First-principles data

compound, space group, system, method, average volume per atom [Å³/atom], expt.
LiYMgSe₃ (lithium yttrium magnesium selenide), C2/m, -, r2SCAN+rVV10, 21.9, -
La3Al5O12, Ia-3d, -, DFT (r2SCAN), 11.9, -
LiBiO₃ (lithium bismuth oxide), R3̄, -, r2SCAN+rVV10, 12.2, -
Co₂ZnGa₄Ge (cobalt zinc gallium germanide), P2, -, r2SCAN+rVV10, 15.0, -
Hf29TiO32N18, Cm, -, DFT (r2SCAN), 13.8, -
La₃₂PdTe₂₃ (lanthanum palladium telluride), I4̄, spin polarisation off, r2SCAN+rVV10, 31.4, -
Pd2IrAsTe2, Pnma, -, DFT (r2SCAN), 20.0, -
Al₄HfS₈ (aluminum hafnium sulfide), P2/m, -, r2SCAN+D4, 21.7, -
Li-Ga compound Li₈Ga, I4/mmm, -, DFT (r2SCAN), 18.5, -
MgAl₆SiAs₈, P4̄2₁m, -, DFT (r2SCAN), 22.9, -
YPd4Cu6Au2, Immm, -, DFT (r2SCAN), 14.6, -
Cu-In-Pb compound CuInPb₂, Ccce, -, DFT (r2SCAN), 25.0, -
Ti3WN6, Fdd2, -, DFT (r2SCAN), 11.2, -
Zn3BeSe4, P-43m, -, DFT (r2SCAN), 21.3, -
rock-salt TiN, Fm-3m, -, DFT (LDA), 9.1, volume = 9.49 Å³/atom (diffraction)
Ga₃BN₄, Cc, -, hybrid DFT (HSE06), 10.4, -
Li₂Ta₇C₆N₂, P3̄m1, -, DFT (r2SCAN), 11.7, -
La-Pd compound La₃Pd₂, C2/m, -, DFT (r2SCAN), 28.7, -
Y₂Zr₁₁C₁₂ (yttrium zirconium carbide), P3̄, -, DFT (r2SCAN), 14.1, -
K₄SiSeS₃, P4̄3n, -, r2SCAN+rVV10, 28.6, -
Mg4Ta3Mo6Ga2C6, C2/m, -, DFT (r2SCAN), 14.1, -
Na₃SrBi₄OSe₇, P1, -, r2SCAN+rVV10, 26.5, -
CsCuSnS3, Pm, -, r2SCAN+rVV10, 26.8, -
BiMgSbO₆, P4₂nm, -, r2SCAN+rVV10, 11.9, -
Sr₂CdS₃ (strontium cadmium sulfide), P3̄m1, -, r2SCAN+rVV10, 24.6, -
Mg₂GaSbO₆, R3, -, r2SCAN+rVV10, 10.3, -
Hf₁₆AgC₁₂S₈, R3̄m, -, DFT (r2SCAN), 15.8, -
LaSiCN, I212121, -, hybrid DFT (HSE06), 13.7, -
CaZn₇Co₁₅GaS₃₂, R3m, -, DFT (r2SCAN), 16.1, -
Au₂Ti₇N₆ (gold titanium nitride), P3̄m1, -, DFT (r2SCAN), 11.1, -
LiBeB₅As, C2/m, -, r2SCAN+rVV10, 9.4, -
Hf-Ta-Mo-Re compound HfTa₂MoRe₄, I4/mmm, -, DFT (r2SCAN), 16.2, -